Simulation summary

r2SCAN run on NbHfPb2O6 (P4/mmm) (remark: doubtful: it includes the strain energy of another functional's geometry) finished: enthalpy of formation = -2.46 eV per atom
PET-OMat-S (machine-learned potential) run on fcc La (Fm-3m) finished: atomic volume = 36.6 A^3/atom [experiment: volume = 37.03 Å³/atom (diffraction)]
PET-OMat-S (machine-learned potential) run on Ga6CuCo (P-6m2) finished: atomic volume = 16.0 A^3/atom
r2SCAN run on cubic HfO2 (Fm-3m) finished: lattice constant a = 5.034 angstrom, density ρ = 10.96 g/cc, ⟨d_NN⟩ = 2.180 angstrom, minimum first-shell coordination distance d_min of O = 2.180 angstrom, distance from O to its farthest first-shell neighbor = 2.180 angstrom [experiment: a = 5.12 Å (fluorite), density = 10.3 g/cm³ (fluorite, high-temperature phase)]
optB88-vdW run on GeTe (P63/mmc) (remark: doubtful) finished: N(E) within ~0.2 eV of E_F = 0.100 states/eV per atom
PBEsol run on Ge3Si (C2/m), +3% uniaxial strain along [001], other dimensions held (remark: doubtful: so small a gap may close between the k-points) finished: theoretical band-gap energy = 0.08 eV
PBEsol run on InLiO2 (I41/amd), +3.6% (001) biaxial strain finished: atomic volume = 11.2 A^3/atom
PBEsol run on YGaIn2N4 (Pm), ε_[001] = -2%, uniaxial finished: atomic volume = 14.8 A^3/atom
MACE-MPA-0+D3(BJ) (machine-learned potential) run on CsBr (F-43m) finished: total energy with respect to the NaCl-type structure = 160.2 meV per atom
PBEsol run on CdCrSi (C2) finished: atomic volume = 16.4 A^3/atom
PBE run on Fe5NdP3 (Cmcm) finished: lattice constant a = 3.739 angstrom, cell length b = 11.90 angstrom, c-axis lattice parameter = 10.84 angstrom
HSE06 run on tetragonal perovskite TiBaO3, +1% (001) biaxial strain finished: theoretical direct gap E_g,dir = 3.514 eV [experiment: unstrained TiBaO3 (tetragonal, P4mm): smallest direct gap = 3.13 eV (single crystal, 298 K, from k^2 extrapolation, optical absorption edge)]
PBEsol run on InBiSe2Te, nanosheet, +0.5% in-plane biaxial strain finished: ⟨d_NN⟩ = 2.836 angstrom, distance between the outermost atomic planes = 6.915 angstrom, minimum first-shell coordination distance d_min of In = 2.701 angstrom, distance from In to its farthest first-shell neighbor = 2.701 angstrom
PBE+D3(BJ) run on ordered Hf0.5Zr0.5S2 (P-3m1), +0.8% (0001) biaxial strain finished: theoretical band-gap energy = 0.75 eV
revPBE run on LaH3 (Fm-3m), ε_[110] = -1%, uniaxial finished: atomic volume = 11.0 A^3/atom
PBE run on Ru2Mg3 (P4132) finished: atomic volume = 16.8 A^3/atom [experiment: volume = 16.68 Å³/atom (293 K, diffraction)]
CHGNet 0.3.0+D3(BJ) (machine-learned potential) run on AlBNP (P-6m2) finished: atomic volume = 15.3 A^3/atom
PBE run on Co3FeNb2 (P63/mmc) finished: enthalpy of formation = -0.16 eV per atom
PBE run on TiRuSr2O6 (P4/mmm) finished: density ρ = 5.685 g/cc, ⟨d_NN⟩ = 2.121 angstrom, lattice constant a = 3.925 angstrom, c-axis lattice parameter = 7.965 angstrom, average Ti-site bond length (6 nearest neighbors) = 1.960 angstrom
PET-OMat-S (machine-learned potential) run on Co4BC (I422) finished: min. optical phonon freq. at Γ (imag. as negative) = -29.36 1/cm
r2SCAN run on ordered Hf1.5Ti0.5AlC (P3m1) finished: enthalpy of formation = -0.80 eV per atom
r2SCAN run on CoB (Pnma), at 10 GPa (remark: doubtful) finished: N(E) within ~0.2 eV of E_F = 0.158 states/eV per atom
PBE run on CaLi2 (Fd-3m), at 1.5 GPa finished: N(E) within ~0.2 eV of E_F = 0.806 states/eV per atom
RPBE run on ZrAl2SrO6 (Imm2), -0.8% (001) biaxial strain finished: effective mass of electrons = 1.24 m_0